potassium metathioborate [R$\bar{3}$c, no. 167] by DFT-r2SCAN → atomic volume 24.9 Å³ per atom; vs observed: volume = 24.41 Å³/atom (diffraction)
BaPtZn$_4$ [P$\bar{6}$m2, no. 187] by r²SCAN+rVV10 → atomic volume 19.3 Å³ per atom
SrBeGe [P6$_3$/mmc, no. 194] by r²SCAN+rVV10 → formation enthalpy -0.47 eV atom⁻¹
KLiSn$_4$Te$_5$ [I$\bar{4}$, no. 82] by DFT-PBE → atomic volume 33.0 Å³ per atom
LiThB [P$\bar{6}$2m, no. 189] by phonons alone in r²SCAN, at 300 K → electron mean free path λ at 300 K (r2SCAN) 4.0 nm
SrFeAsH [P4/nmm, no. 129] by DFT-r2SCAN → energy separation between the highest and second-highest valence bands at the VBM k-point 0.82 eV, closest approach in energy of the next band to the lowest conduction band in the vicinity of the CBM 0.20 eV, minimum splitting between the top two valence bands near the VBM 0.66 eV
BaBeAlI$_7$ [P1, no. 1] by DFT-r2SCAN → formation enthalpy -1.12 eV atom⁻¹
Zn4AlPS4 [Imm2] by DFT-r2SCAN (remark: or more) → highest hole effective mass in any crystal direction 50 m0
alpha-bismuth tetratitanate by DFT-HSE06 → theoretical direct band gap 3.95 eV
PtRhSeBr5 [P-1] by r²SCAN+rVV10 → atomic volume 25.8 Å³ per atom
TlVO3 [Pbcm] by r²SCAN+rVV10 → formation enthalpy -2.12 eV atom⁻¹
Li2MgSn [F-43m] by DFT-r2SCAN → volumetric mass density 3.36 g/cc, cohesive energy (E$_{coh}$) 2.43 eV atom⁻¹, electronic DOS g(E$_F$) 0.031 per eV per atom